DFT results

[r²SCAN] Mo4Na4O16Zr (I41/a): volume = 14 Å³/atom; vs observed: volume 14.21 Å³/atom (diffraction)
[r²SCAN] Mo13Cr3 (Amm2): volume = 15 Å³/atom
[r²SCAN] N4O2Zr9 (P-3c1): volume = 14 Å³/atom
[r2SCAN+U] CoMg2NpO6 (R3): volume = 11 Å³/atom
[r²SCAN] IrScSi (Pnma): volume = 16 Å³/atom
[r²SCAN] TiCoPt (Cmcm): volume = 14 Å³/atom
[r²SCAN] Au5Ba6 (Immm): volume = 35 Å³/atom
[r2SCAN+rVV10] C7H5NSSe (P21/c): volume = 12 Å³/atom
[r²SCAN] CoPtRh6 (P4/mmm): volume = 14 Å³/atom
[r2SCAN+U] CeF6Fr2Na (Fm-3m): volume = 20 Å³/atom
[r²SCAN] K2Be2Si3O9 (P21/c): volume = 13 Å³/atom
[r²SCAN] Au2MgPd8 (C2/m): volume = 15 Å³/atom
[r2SCAN+U] Co4MgO36P12 (P1): volume = 12 Å³/atom
[r²SCAN] D022 Ni3W: volume = 12 Å³/atom
[r2SCAN+U] SrLaFeVO6 (P1): volume = 12 Å³/atom
[r²SCAN] IrPt2V3 (P4/mmm): volume = 14 Å³/atom
[r²SCAN] O2Ti (Pnma): volume = 16 Å³/atom; vs observed: O2Ti (P42/mnm): volume 10.39 Å³/atom (diffraction)
[r²SCAN] HgPd (P213): volume = 18 Å³/atom; vs observed: HgPd (P4/mmm): volume 16.95 Å³/atom (diffraction)
[r²SCAN] Bi2CuO6Pt (P21/c): volume = 13 Å³/atom
[r²SCAN] Nb6Ta2V (P-1): volume = 18 Å³/atom
[r²SCAN] Y5Sc3S8 (R-3m): volume = 20 Å³/atom
[r²SCAN] Ga2Rh (Cmcm): volume = 15 Å³/atom
[r2SCAN+rVV10] BrClHTm (P63mc): volume = 20 Å³/atom
[r2SCAN+rVV10] Rb3Ac2PaS6 (C2/m): volume = 31 Å³/atom
[r²SCAN] KNb5O13 (Pbcm): volume = 14 Å³/atom; vs observed: volume 13.42 Å³/atom (150 K, diffraction)
[r2SCAN+rVV10] Br3CsRb2 (P-3m1): volume = 42 Å³/atom
[r²SCAN] CeCuPb (P63/mmc): volume = 25 Å³/atom
[r2SCAN+U] Li3FeO2F2 (P2/c): volume = 9 Å³/atom
[r2SCAN+rVV10] F8Hg2K (C2/m): volume = 17 Å³/atom
[r²SCAN] Ir3Ru4 (P63/m): volume = 14 Å³/atom
[r²SCAN] Au3BiSr2Zn4 (P-4m2): volume = 22 Å³/atom
[r2SCAN+U] Br6KLiNp (P-31c): volume = 35 Å³/atom